| Crystal | Space group | System | Functional | Remark | Result | experiment |
|---|---|---|---|---|---|---|
| Sc5InTe4 | I4/m | external pressure of 0.5 GPa | GGA-PBEsol | - | volume per atom 24.3 Å³/atom | - |
| CeCoGeH | P4/nmm | -2.4% equibiaxial strain in (110) | GGA-PBEsol | - | volume per atom 13.7 Å³/atom | unstrained CeCoGeH (P4/nmm): volume 15.78 Å³/atom (diffraction) |
| MgTi3Ir4 | R-3m | - | rMS-RPBEl | doubtful: it includes the strain energy of another functional's geometry | E_form -0.77 eV atom⁻¹ | - |
| Zr4TaN4 | I4/m | (001) biaxial strain, ε_∥ = +3%, ε_⊥ = 0 | BEEF-vdW | - | calculated band-gap energy 0.00 eV | - |
| KSeO4 | P-1 | uniaxial strain ε = +0.75% along [100] | GGA-PBEsol | - | volume per atom 17.6 Å³/atom | - |
| SnSb2Te4 | R-3m | - | HSEsol | - | calculated smallest direct gap 0.458 eV | - |
| YSc5SiSe3S2 | Cm | - | r2SCAN+rVV10 | - | DOS near E_F (about ±0.4 eV) 0.437 states/eV per atom | - |
| Sr6CTeCl6 | P4/mmm | lattice parameters set to Ca6CTeCl6 values | r²SCAN | - | reflectivity at 589 nm 10.32 %; refractive index at 589 nm 1.793; Im(ñ) at 589 nm 0.443; refractive index at 193 nm 2.103; Im(ñ) at 193 nm 0.548 | - |
| ordered Ta0.5Nb0.5Al3 | Amm2 | - | vdW-DF3-opt2 | - | DOS near E_F (about ±0.4 eV) 0.170 states/eV per atom | - |
| LaHfSbO6 | P312 | - | r²SCAN | - | effective mass of electrons 0.55 m0 | - |
| XeF2 | I4/mmm | uniaxial strain ε = -0.75% along [001] | mBEEF | - | effective mass of electrons 1.57 m0 | - |
| β-acetonitrile (C2H3N) | Cmc21 | external pressure of 2 GPa | r2SCAN+D3(BJ) | - | calculated band-gap energy 6.41 eV | - |
| Ba2FeTaO6 | P4/mmm | (001) biaxial strain, ε_∥ = +1.6%, ε_⊥ = 0 | r²SCAN | not the ground state | avg. NN distance r_NN 2.168 angstrom; min. Fe–1NN distance 2.044 angstrom; distance from iron to the furthest atom in its first coordination sphere 2.199 angstrom | - |
| ZrPdSi | P-62m | - | r²SCAN | - | volume per atom 16.5 Å³/atom | - |
| ScNi2 | Fd-3m | - | PBEsol+DMFT | - | largest lasting magnetic moment of any d shell in the paramagnetic regime 0.053 μ_B; largest unscreened (instantaneous) d-shell local moment 1.018 μ_B; effective mass enhancement 1.244 | - |
| Mn3Fe2Ni2 | Imm2 | - | MACE-MPA-0 (machine-learned potential) | without LO-TO splitting | highest phonon wavenumber at q = 0 (without LO–TO splitting) 207 cm-1 | - |
| Cs2PtSb2 | Cmcm | - | r²SCAN | - | polycrystalline shear modulus in the Voigt-Reuss-Hill approximation 6.32 GPa; Young's modulus (Voigt–Reuss–Hill average) 16.72 GPa; VRH Poisson's ratio 0.323; polycrystalline P-wave velocity 2.038 km/s; polycrystalline transverse sound velocity 1.043 km/s | - |
| WPd2NiGe2 | P-4m2 | - | PET-OMat-S (machine-learned potential) | - | single-crystal elastic constant C44 0.58 GPa; VRH Poisson's ratio 0.465 | - |
| Ag3Sn | P63/mmc | +1.6% biaxial strain in the (10-10) plane, other dimensions held | GGA-PBEsol | doubtful | DOS near E_F (about ±0.2 eV) 0.277 states/eV per atom | - |
| HfPt8 | I4/mmm | - | r²SCAN | - | volume per atom 15.7 Å³/atom | - |
| LaCo4Si | Cmmm | - | r²SCAN | doubtful | reflectivity at 589 nm 61.02 %; refractive index at 589 nm 2.643; Im(ñ) at 589 nm 3.722; refractive index at 193 nm 1.578; Im(ñ) at 193 nm 1.870 | - |
| Ta5WCr4 | P4/mmm | - | GGA-PBEsol | - | single-crystal elastic constant C33 385.1 GPa; single-crystal elastic constant C44 45.36 GPa; VRH Poisson's ratio 0.374; polycrystalline P-wave velocity 4.752 km/s; polycrystalline transverse sound velocity 2.131 km/s; θ_D from elastic constants 291.2 K | - |
| HfNb3O8 | R-3m | +1% equibiaxial strain in (0001) | LDA | - | DOS near E_F (about ±0.4 eV) 0.705 states/eV per atom | - |
| C10F4N4S4 | P21/c | - | r2SCAN+D3(BJ) | doubtful | directional harmonic mean hole mass ⟨1/m_h*⟩⁻¹ 2.148 m0 | - |
| Pd2GaPb3 | Fmm2 | - | GGA-PBEsol | - | lowest zone-centre optic mode frequency (negative when imaginary) 44.04 cm-1 | - |
| LaIrCoO6 | P312 | external pressure of 4 GPa | r²SCAN | - | volume per atom 12.5 Å³/atom | - |
| ordered LaIr2Ge0.5Si1.5 | P-4m2 | - | TM | doubtful: it includes the strain energy of another functional's geometry | E_form -1.00 eV atom⁻¹ | - |
| ScTaMoIr | F-43m | lattice parameters set to TiTaMoIr values | HSE06 | - | DOS near E_F (about ±0.2 eV) 0.786 states/eV per atom; ⟨v_F⟩ 3.936 10⁵ m/s; polycrystalline shear modulus in the Voigt-Reuss-Hill approximation 113.5 GPa; Young's modulus (Voigt–Reuss–Hill average) 298.0 GPa; single-crystal elastic constant C11 456.2 GPa; single-crystal elastic constant C12 170.4 GPa | - |
| CuBiO2 | P21/m | -1.5% equibiaxial strain in (001) | WC | - | calculated band-gap energy 0.70 eV | - |
| Co2AgCuAl6 | P3m1 | external pressure of 6 GPa | r²SCAN | - | DOS near E_F (about ±0.2 eV) 0.333 states/eV per atom | - |
| Pu4LuCo3 | I4/mcm | - | BEEF-vdW | doubtful | volume per atom 21.2 Å³/atom | - |
| PtCu6Al7 | P2/m | - | vdW-DF | - | DOS near E_F (about ±0.4 eV) 0.275 states/eV per atom | - |